| Crystal | Space group | System | Functional | Remark | Result | measured |
|---|---|---|---|---|---|---|
| EuAuSb | P63/mmc | - | r²SCAN+rVV10 | - | ΔHf -0.99 eV/atom | - |
| Heusler Ru2MnSi | Fm-3m | - | rVV10 | - | V/N 13.1 Å³ per atom | - |
| CaAlSiN3 | Cc | - | DFT (r2SCAN) | - | ΔHf -1.52 eV/atom | - |
| Tl2BiP2S7 | C2/c | - | HSE06+D3 | D3 may have made this false | calculated smallest direct band-gap energy Eg,dir 2.90 eV | - |
| CsGdCdSe3 | Cmcm | - | DFT (r2SCAN) | - | lattice constant b 16.108 angstrom; unit cell dimension c 11.238 angstrom | a = 4.278, b = 15.832, c = 11.155 Å (153 K, diffraction, on the paper's own axes) |
| geikielite (MgTiO3) | R-3 | - | SCAN | - | ΔHf -3.29 eV/atom | formation enthalpy -1570 kJ/mol (298 K, Kubaschewski's thermochemical tables) |
| γ-Ni31Si12 | - | - | DFT-PBE | - | lattice constant a 6.672 angstrom; unit cell dimension c 12.301 angstrom | a = 6.667, c = 12.277 Å (γ, Ni31Si12 type) |
| K2Mo3O10 | C2/c | - | HSE06+D3 | - | high-frequency dielectric constant 3.05 | - |
| rock-salt RbCl | Fm-3m | - | vdW-DF3-opt2 | - | longitudinal wave velocity vl 3.23 km/s; speed of sound (shear) 1.75 km/s; ΘD 167 K | longitudinal speed of sound 3.094 km/s (rock salt, 300 K, Hill average from single-crystal stiffnesses, ultrasonic pulse), transverse speed of sound 1.658 km/s (isotropic speed), Debye temperature 165 K (calorimetric, limit T to 0 K) |
| C15 LaIr2 | - | - | PET-MAD (a learned potential that was trained on r²SCAN), at its own relaxed structure and not DFT's | - | V/N 19.2 Å³ per atom | volume 18.92 Å³/atom (diffraction) |
| kalininite (ZnCr2S4) | - | - | r²SCAN+rVV10 | - | calculated smallest direct band-gap energy Eg,dir 1.02 eV | - |
| AlB2-type UB2 | - | - | RPBE | - | magnetic moment per atom 0.00 μ_B/atom | - |
| CsBi4Te6 | C2/m | geometry: r2SCAN-rVV10 | B3LYP | it relaxed far from the starting structure | calculated smallest direct band-gap energy Eg,dir 1.11 eV | band gap 0.08 eV (approximate) |
| beta-GeS2 | - | - | r²SCAN+rVV10 | - | calculated smallest direct band-gap energy Eg,dir 2.72 eV | - |
| HgIn2Te4 | I-42m | - | HSE06+D3 | - | calculated E_gap 1.27 eV | band gap 0.9 eV (defect stannite, single crystal, 300 K, direct, E perpendicular to c, electroreflectance) |
| monoclinic WO2 | - | - | HSE06+D3 | - | V/N 10.8 Å³ per atom | volume 11.09 Å³/atom (diffraction) |